Computed values

When Ni6Mn3Se4S4 [R3m] is calculated with GGA-PBE, the site magnetic moment (max.) is 2.43 μ_B, the net magnetization is 0.00 T, the absolute spin polarisation at the Fermi level is 0.0 % and the energy change from FM to the most stable non-FM ordering is -49 meV per magnetic atom.
When SrMnO₂ (strontium manganese oxide) [Pmmn] is calculated with r2SCAN+U, the site magnetic moment (max.) is 4.04 μ_B, the net magnetization is 0.00 T and the energy change from FM to the most stable non-FM ordering is -66.2 meV per magnetic atom.
We ran r²SCAN on Gd3BSb [Pm-3m] and found that its site magnetic moment (max.) is 7.02 μ_B, its net magnetization is 1.99 T, its absolute spin polarisation at the Fermi level is 40 % and its energy change from FM to the most stable non-FM ordering is 17.7 meV per magnetic atom.
When GdLu₅Al₂C₂ (gadolinium lutetium aluminum carbide) [P4/mmm] is calculated with r²SCAN, the site magnetic moment (max.) is 6.96 μ_B, the net magnetization is 0.00 T, the absolute spin polarisation at the Fermi level is 0.0 % and the energy change from FM to the most stable non-FM ordering is -9 meV per magnetic atom.
In the lab, CsCoO2 (Cmce) shows an ordered moment of 2.628 μB (for Co, 300 K, neutron powder diffraction). We ran r2SCAN+rVV10 on β-CsCoO₂ and found that its site magnetic moment (max.) is 2.59 μ_B, its net magnetization is 0.00 T and its energy change from FM to the most stable non-FM ordering is -180 meV per magnetic atom.
We ran r²SCAN on LiRh₂O₄ spinel and found that its site magnetic moment (max.) is 0.28 μ_B, its net magnetization is 0.15 T, its absolute spin polarisation at the Fermi level is 96 % and its energy change from FM to the most stable non-FM ordering is 10 meV per magnetic atom.
When Na₄CuTeO₆ [C2/m] is calculated with r²SCAN, the site magnetic moment (max.) is 0.63 μ_B, the net magnetization is 0.00 T and the energy change from FM to the most stable non-FM ordering is -20 meV per magnetic atom.
As measured, Ba2NiMoO6 (Fm-3m) has an ordered moment of 2.04 μB (for Ni, by neutron diffraction, on a powder). When double perovskite Ba₂NiMoO₆ is calculated with r2SCAN+U, the site magnetic moment (max.) is 1.72 μ_B, the net magnetization is 0.00 T and the energy change from FM to the most stable non-FM ordering is -14 meV per magnetic atom.